DFT results

With hybrid DFT (HSE06), we obtain for Ca2BN2Cl in Pnma a computed bandgap energy of 4.56 eV. Measurements on it find a band gap of 3.99 eV (powder, diffuse reflectance).
Calculations on Ag(AsF6)F in Imma, no. 74 with DFT (r2SCAN) yield an elastic constant C11 of 49.3 GPa, an elastic constant C12 of 6.0 GPa, an elastic constant C13 of 3.5 GPa, an elastic constant C22 of 42.1 GPa, an elastic constant C23 of 13.5 GPa and an elastic constant C33 of 9.0 GPa.